Simulation summary

We ran DFT (PBE) on Bi1 Sb1 Se1 Te2 (P21/m, No. 11) (remark: doubtful: it includes the strain energy of another functional's geometry) and found that its formation energy from the elements is -0.23 eV/atom.
When Al2 Ga2 In1 N6 Sc1 (Cm, No. 8) is calculated with DFT (PBEsol), the formation energy from the elements is -0.94 eV/atom.
We ran r2SCAN meta-GGA on a sheet of SnPbSe2 (remark: doubtful: it includes the strain energy of another functional's geometry) and found that its formation energy from the elements is -0.48 eV/atom.
We ran PBE+D3(BJ) on a 2D sheet of Mo3 S1 Se3 Te2 (Cm, No. 8) (1L) and found that its formation energy from the elements is -0.47 eV/atom.
When In3 Ni2 (P-3m1, No. 164) is calculated with r2SCAN meta-GGA (remark: doubtful: it includes the strain energy of another functional's geometry), the formation energy from the elements is -0.23 eV/atom. In experiments on it, the formation enthalpy is -103.6 kJ/mol (298.15 K, experimental value quoted from Schmid).
We ran DFT (PBE) on Li3 Se2 Te1 Tl1 (P4/mmm, No. 123) and found that its formation energy from the elements is -0.61 eV/atom.
We ran PBE+D3(BJ) on TiMoS2Te2 (P-6m2) and found that its formation energy from the elements is -0.77 eV/atom.
When Hf1 O8 Ti1 V2 (Pm, No. 6) is calculated with DFT (PBE), the formation energy from the elements is -2.77 eV/atom.
When Cu1 Ru3 (Pm-3m, No. 221) is calculated with DFT (PBE) (remark: doubtful: it includes the strain energy of another functional's geometry), the formation energy from the elements is 0.39 eV/atom.
When O4 Si1 Sn1 (P21, No. 4) is calculated with DFT (PBEsol), the formation energy from the elements is -2.08 eV/atom.
We ran AM05 on Hf1 N3 Ti2 (I4/mmm, No. 139) (remark: doubtful: it includes the strain energy of another functional's geometry) and found that its formation energy from the elements is -2.02 eV/atom.
We ran DFT (PBEsol) on Ga3AlAs2N2 (Pm) and found that its formation energy from the elements is -0.37 eV/atom.
We ran DFT-LDA on Cd2 S3 Zn1 (C2, No. 5) and found that its formation energy from the elements is -0.76 eV/atom.
When S4 Se2 Sn2 Ti1 (Cm, No. 8) is calculated with PBE+D3(BJ), the formation energy from the elements is -0.71 eV/atom.
When C1 S1 Tl2 V1 (P-6m2, No. 187) is calculated with DFT-LDA (remark: doubtful: it includes the strain energy of another functional's geometry), the formation energy from the elements is 0.29 eV/atom.
We ran DFT-LDA on Ca3ZnO4 (P-43m) and found that its formation energy from the elements is -2.76 eV/atom.
We ran DFT-LDA on cubic ZrN (remark: doubtful: it includes the strain energy of another functional's geometry) and found that its formation energy from the elements is -2.18 eV/atom. Experimentally, it has a formation enthalpy of -1.9 eV/atom (cubic).
We ran PET-OMat-S (machine-learned potential) on Mn2ZnS3 (Immm) (remark: not the ground state) and found that its formation energy from the elements is -0.51 eV/atom.
When Al1 As1 Pd1 Ti1 (Pmn21, No. 31) is calculated with DFT (PBE), the formation energy from the elements is -0.52 eV/atom.
We ran SevenNet-l3i5 (machine-learned potential) on C1 Nb1 V1 (P3m1, No. 156) and found that its formation energy from the elements is -0.41 eV/atom.
We ran PET-OMAD-S (machine-learned potential) on AgAl3 (C2/m) and found that its formation energy from the elements is -0.03 eV/atom.
When Ga1 In2 K1 (F-43m, No. 216) is calculated with RPBE, the formation energy from the elements is 0.04 eV/atom.
When Cr1 I2 (Cmc21, No. 36) is calculated with DFT-LDA (remark: doubtful), the formation energy from the elements is -0.56 eV/atom. Experimentally, it has a formation enthalpy of -159 kJ/mol (orthorhombic).
We ran DFT (PBE) on Ge1 Si6 Sn5 (Cm, No. 8) and found that its formation energy from the elements is 0.12 eV/atom.